DFT results

Formula	Space group	System	Method	Remark	Result	measured
CaIrP	No. 109	-	r²SCAN	-	formation energy from the elements -1.07 eV/atom	-
Bi3Se3O	No. 176	neutral antisite Bi on the Se sublattice, 28-site supercell, all Δμ = 0 relative to the elemental phases	GGA-PBEsol	doubtful	formation energy E_f 0.99 eV	-
CrFe2Pd8	No. 12	-	HISS	not the ground state	magnetic moment per atom 1.08 μ_B/atom	-
MnFe2Al	No. 216	neutral vacancy on the Mn sublattice, 32-site supercell, all Δμ = 0 relative to the elemental phases	PET-OMat-S (machine-learned potential)	-	formation energy E_f 0.92 eV	-
ordered Ta0.8Nb0.2Mo	No. 123	(110) facet, d_slab = 9.0 Å	HSE	-	computed band gap Eg 0.00 eV	-
TiPd2	No. 139	-	optB88-vdW	-	density of states N(E) averaged over approximately EF ± 0.4 eV 0.650 states/eV per atom	-
WMo2Cr	P4/mmm	(110) surface, 8.7 Å film	HSE	-	work function Φ 4.77 eV	-
Sc3Zn2In	No. 123	-	PET-OMat-S (machine-learned potential)	-	C44 64.46 GPa; Poisson's ratio from the Hill-averaged bulk and shear moduli 0.275; longitudinal sound velocity vl (polycrystalline) 4.809 km/s; polycrystalline transverse sound velocity 2.679 km/s; Debye temperature derived from elastic moduli 326.7 K	-
Sr5Cu2O8	I4/mmm	neutral B interstitial, 45-atom cell	PBE0	doubtful	computed largest spacing between adjacent energy levels near the Fermi level 1.008 eV; total spin magnetic moment of the cell 1 Bohr magnetons	-
Mg2PdAu6	No. 12	Sn on the Mg site, substituted fraction x = 1/8	HSE	-	density of states N(E) averaged over approximately EF ± 0.4 eV 0.245 states/eV per atom	-
Ti2WMoS8	Pmm2	neutral Mo-on-Ti antisite (site 1 of 2), 24-atom cell, from the pure elements	r2SCAN+SOC	doubtful: it includes the strain energy of another functional's geometry	formation energy E_f 0.80 eV	-
Cu5In	No. 189	(10-10) facet, d_slab = 7.9 Å	MACE-MPA-0 (machine-learned potential)	-	E_surf 1.37 J m-2	-
Cs2RhF4Cl2	No. 139	-	PBEsol+DMFT	-	maximum PM-phase persistent d-shell moment 0.819 Bohr magnetons; largest equal-time local magnetic moment of any d shell 1.356 Bohr magnetons	-
BiSb2GaTe6	Cm	sheet, 1 layer	rVV10	-	formation energy from the elements -0.06 eV/atom	-
SrMgCu2Si2	P-3m1	neutral H interstitial, 24-atom cell, from the pure elements	r2SCAN-L	doubtful: it includes the strain energy of another functional's geometry	formation energy E_f -0.33 eV	-
Zr4N3	No. 2	-	r2SCAN+SOC	-	density of states N(E) averaged over approximately EF ± 0.4 eV 0.366 states/eV per atom	-
zinc-blende beryllium polonide	No. 216	(110) facet, d_slab = 12.3 Å	HISS+SOC	-	computed minimum direct band gap 2.055 eV	-
Ga2V2O7	No. 12	(010) facet, d_slab = 8.5 Å	DFT-LDA	-	largest on-site spin moment 0.896 Bohr magnetons	-
Pd2In3	P-3m1	Cd substituting for In (6-fold site), 1 in 18	MS-PBEl	-	density of states N(E) averaged over approximately EF ± 0.4 eV 0.275 states/eV per atom	-
In2Ga2Al3P7	No. 160	neutral vacancy on the Ga sublattice (site 2 of 2), periodic cell with 42 atoms	PBEsol+SOC	doubtful: the moment doesn't fit the electron count, so bands are partly filled on this k-mesh	total spin magnetic moment of the cell 2.023 Bohr magnetons; largest on-site spin moment 0.229 Bohr magnetons; maximum absolute site-resolved orbital moment m_orb 0.001 Bohr magnetons	-
Rb2ThPbS4	No. 10	-	HSE	doubtful: it includes the strain energy of another functional's geometry	formation energy from the elements -1.54 eV/atom	-
ScTlGeCl6	No. 149	(11-20) facet, d_slab = 6.7 Å	HSE	-	E_surf 0.08 J m-2	-
ordered PbSe0.5Te0.5	No. 59	(100) facet, d_slab = 4.4 Å	r2SCAN+rVV10+SOC	doubtful: it includes the strain energy of another functional's geometry	E_surf 0.31 J m-2	-
VPdS2	P-6m2	(11-20) surface, 4.6 Å film	GGA-PBEsol	-	density of states N(E) averaged over approximately EF ± 0.2 eV 0.764 states/eV per atom	-
MgTi	No. 129	(101) facet, d_slab = 13.7 Å	EAM (force field)	-	E_surf 0.90 J m-2	-
Ni5AlSe2	No. 139	atomically thin sheet, 2-layer slab	PBEsol+DMFT	-	maximum PM-phase persistent d-shell moment 0.081 Bohr magnetons; largest equal-time local magnetic moment of any d shell 1.023 Bohr magnetons; quasiparticle mass enhancement 1.395	-
rhodium	-	(001) surface slab, approximately 9 Å thick, with Ru on the outermost Rh sites	GGA-PBEsol	-	work function Φ 5.21 eV	-
ordered Cs0.8K0.2H	-	(11-20) surface slab, ~9 Å thick, indexed on the ordered crystal's axes, outermost Cs replaced by Li	HSEsol	-	computed band gap Eg 3.85 eV	-
CaYSe2F	P4/nmm	neutral F vacancy, 30-atom cell, from the pure elements	DFT-LDA	doubtful: it includes the strain energy of another functional's geometry	formation energy E_f 4.75 eV	-
Sc2BiSbTe6	No. 8	atomically thin sheet, 1L	r2SCAN+D3(BJ)	doubtful	ionisation energy 5.40 eV	-
RuCoCu2	No. 123	Ag on the Ru site, substituted fraction x = 1/9	vdW-DF-cx	doubtful	total spin magnetic moment of the cell 18.26 Bohr magnetons	-
orthorhombic silver aluminate	-	vanadium on the Ag site, substituted fraction x = 1/8	r²SCAN	doubtful: the moment doesn't fit the electron count, so bands are partly filled on this k-mesh	computed largest spacing between adjacent energy levels near the Fermi level 1.108 eV; computed E_gap (HOMO-LUMO) 0.000 eV	undoped AgAlO2 (Pna21): band gap 2.95 eV (powder)